DFT results

In the lab, CrO4Sr (monoclinic, P21/c) shows a formation enthalpy of -1435 kJ/mol, or -2.479 eV/atom. PBEsol gives CrO$_4$Sr [I4$_1$/amd] a heat of formation of -2.5 eV atom⁻¹.

r²SCAN+rVV10 gives Ti2VAlC2 [P3m1] (on the lattice of Ti2NbAlC2) a calculated E$_{gap}$ of 0.0 eV.

r2SCAN predicts that GeNi$_2$SbY [I4mm] (remark: without LO-TO splitting) has a highest-frequency Γ mode without LO–TO splitting of 264 cm⁻¹.

Experimentally, MgSe (zinc blende, F-43m) has a band gap of 4.05 eV (300 K). evGW0@PBEsol gives wurtzite MgSe [P6$_3$mc] a calculated minimum direct band gap of 4.359 eV.

PBEsol predicts that Ca2AlGaSb2O10 [C2] has a static dielectric constant of 13.

PBEsol predicts that ordered Cs$_{0.5}$Li$_{0.5}$GaS$_2$ [I-4] has an average volume per atom of 25 Å³ per atom.

PBEsol predicts that AlBa$_4$Mg [P4/mmm] has a c$_{33}$ of 17.73 GPa, a c$_{44}$ of 11.43 GPa, a Poisson's ratio (Voigt–Reuss–Hill average) of 0.202, a polycrystalline longitudinal sound velocity of 2.705 km/s, a transverse sound velocity v$_t$ of the polycrystalline aggregate of 1.654 km/s and a Debye characteristic temperature from elastic data of 154.3 K.

PBEsol predicts that AgF$_7$Na$_2$Ti [Cm] has a mean clamped-ion dielectric constant of 2.657 and a n$_{avg}$ (long-wavelength limit, mean over directions) of 1.630.

PBEsol gives CaS$_2$Sc [P6$_3$/mmc] a minimum optical phonon frequency ω$_{min}$ at the Γ point (imaginary modes negative) of 93.74 cm⁻¹, a ρ$_{ab}$ (phonon-limited, 300 K) of 27.71 μΩ cm, a c-axis electron-phonon resistivity at room temperature of 26.27 μΩ cm, an EPC constant λ of 0.319 and an electronic mean free path at room temperature of 6.558 nm.

MN12-SX predicts that VO [P4/nmm] has a calculated E$_{gap}$ of 0.0 eV.

PBEsol predicts that CaAg2Ge [R-3m] has a calculated E$_{gap}$ of 0.0 eV.

In the lab, AsGa (F-43m) shows a volume of 22.59 Å³/atom (diffraction). PBEsol predicts that AsGa [I4mm] has an average volume per atom of 20 Å³ per atom.

LC-ωPBE gives Cd$_4$Mg$_2$SSe$_4$Te [C2/m] ((001) biaxial strain, ε = -1.5%) (remark: doubtful) a calculated E$_{gap}$ of 4.8 eV.

r2SCAN gives Cu2CdGeSe3Te [Cm] (+0.5% uniaxial strain along [010]) a minimum optical phonon frequency ω$_{min}$ at the Γ point (imaginary modes negative) of 45.48 cm⁻¹.

HSE06 predicts that AgCuZr$_2$ [P4/mmm] has a c$_{44}$ of 55.64 GPa.

PET-OMat-S (machine-learned potential) gives Cr2Pt [Fd-3m] a VRH shear modulus G of 84.73 GPa, an E$_{Hill}$ of 225.3 GPa, a c$_{11}$ of 356.9 GPa, a c$_{12}$ of 151.6 GPa, a c$_{44}$ of 74.51 GPa and a Poisson's ratio (Voigt–Reuss–Hill average) of 0.329.

GLLB-SC gives GeSi$_5$ [P3m1] (pressurized to 1 GPa) a calculated E$_{gap}$ of 0.9 eV.

r2SCAN gives KBaSF [P4/nmm] a minimum optical phonon frequency ω$_{min}$ at the Γ point (imaginary modes negative) of 46.47 cm⁻¹, a mean clamped-ion dielectric constant of 3.397, a n$_{avg}$ (long-wavelength limit, mean over directions) of 1.843 and a Δn (n$_e$ − n$_o$) of -0.063.

optB86b-vdW gives Si$_3$Ti$_2$V [Amm2] (pressurized to 12 GPa) an average volume per atom of 13 Å³ per atom.

When TaAs (I41md) is measured, the highest zone-centre phonon is 261 cm⁻¹ (at room temperature, by polarised Raman scattering, on a single crystal). HSE12s predicts that TaAs [I41md] (remark: without LO-TO splitting) has a highest-frequency Γ mode without LO–TO splitting of 265 cm⁻¹.

HSE06 predicts that MgYAlSn2 [P3m1] (on the lattice of MgYAlGe2) has a calculated E$_{gap}$ of 0.0 eV.

PET-OMat-S (machine-learned potential) gives CTiV$_2$ [Cmcm] an average volume per atom of 12 Å³ per atom.

PBEsol gives Cs$_2$Se$_4$TlV [I-42m] (-2.25% [110] uniaxial strain) an average volume per atom of 34 Å³ per atom.

HSE06 predicts that ordered In$_{0.5}$Al$_{0.5}$Sb [P-4m2] has a calculated minimum direct band gap of 1.194 eV.

r2SCAN predicts that CaCuZn [Imma] has an EPC constant λ of 0.472 and an electronic mean free path at room temperature of 6.644 nm.

Experiment gives TaPt3 (Pmmn) a volume of 15.39 Å³/atom (diffraction). PET-MAD-S 1.6 (machine-learned potential) predicts that TaPt3 [P4/mmm] has an average volume per atom of 16 Å³ per atom.

r2SCAN predicts that BaBi$_2$Mn$_2$ [I4/mmm] (pressurized to 1 GPa) has an average volume per atom of 29 Å³ per atom.

r²SCAN+D3(BJ) gives ordered Ta$_{0.75}$Nb$_{0.25}$S$_2$ [R-3m] a density of 6.233 g/cc, a mean NN distance of 2.464 Å, an a of 6.728 Å, a c-axis lattice parameter of 18.19 Å and an average distance from the S site to its 3 nearest neighbors of 2.467 Å.

r2SCAN predicts that cubic MgO$_2$ ((001) biaxial strain, ε = -0.5%) has an energy relative to the unstrained structure of 0.448 meV/atom and an average of the two in-plane principal stresses (tension taken as positive) of -1.538 GPa.

LDA gives ordered RbSbS$_{0.5}$TeSe$_{0.5}$ [P1] (remark: doubtful: it includes the strain energy of another functional's geometry) an enthalpy of mixing ΔH$_{mix}$ from the P1 end members Rb$_2$Sb$_2$SSe$_3$ and Rb$_2$Sb$_2$STe$_3$ of 13.81 meV/atom.

HSE06 gives Cu$_4$LiY [F-43m] a calculated E$_{gap}$ of 0.0 eV.

vdW-DF-cx+U+SOC predicts that Cl$_3$FrMn [P6$_3$/mmc] (remark: not the ground state) has a net magnetization of 1.0 μB per atom.